Computed values

Calculations on ordered Hg0.5Zn0.5Te (space group P-4m2) (+3% biaxial strain parallel to (001)) with r2SCAN yield a calculated band-gap energy of 0.46 eV.

With r2SCAN+rVV10, we obtain for Ti4MoWC4 (space group Pm) (-0.75% biaxial strain in the (001) plane) a calculated band-gap energy of 0.00 eV.

Calculations on Sr2CaAg3 (space group P4/mmm) with r2SCAN yield a calculated band-gap energy of 0.00 eV.

Calculations on Rb2SnAs2 (space group Ibam) with DD-r2SCANH yield a calculated band-gap energy of 1.96 eV.

With SOGGA, we obtain for PdPtTe2 (space group C2/m) a calculated band-gap energy of 0.00 eV.

With r2SCAN, we obtain for BeCuAgGeS4 (space group I-4) a calculated band-gap energy of 0.81 eV.

Calculations on Cu6AsN (space group Fm-3m) with BLYP yield a calculated band-gap energy of 1.26 eV.

With PBEsol, we obtain for Y2ZnAl (space group Amm2) a calculated band-gap energy of 0.00 eV.

With PBEsol, we obtain for rock-salt CaSe (space group Fm-3m) a calculated band-gap energy of 1.87 eV. When it is measured, the band gap is 3.85 eV.

With r2SCAN, we obtain for SrBi2ZrO6 (space group R3) (at 2 GPa) a calculated band-gap energy of 3.51 eV.

Calculations on Pb2Fe2OS2F2 (space group I4/mmm) with HISS (remark: doubtful) yield a calculated band-gap energy of 2.48 eV.

With HSE06, we obtain for MgCdGe2P4 (space group I-4) a calculated band-gap energy of 2.18 eV.